Calculated properties

Within rVV10, Ti5S2Se6Te2 (space group No. 156) (+1% (0001) biaxial strain) is found to have a V/N of 23 Å³/atom.
CuPt2Hf (space group No. 139) was studied in r²SCAN+SOC, where its V/N equals 15 Å³/atom.
Within r2SCAN, MoW3N2 (space group Pmm2) is found to have a V/N of 12 Å³/atom.
Within vdW-DF2, Pt3O8 (space group R-3) is found to have a V/N of 12 Å³/atom.
SnCd7 (space group No. 225) was studied in r2SCAN, where its V/N equals 23 Å³/atom.
Sn2CSi (space group R3m) was studied in PBEsol, where its V/N equals 19 Å³/atom.
When unstrained SrCO3 (Pnma) is measured, the volume is 12.76 Å³/atom (diffraction). SrCO3 (space group R3m) (+1% uniaxial strain along [1-100]) was studied in r2SCAN, where its V/N equals 13 Å³/atom.
Within PBEsol, Al2InAs2Sb (space group No. 156) is found to have a V/N of 27 Å³/atom.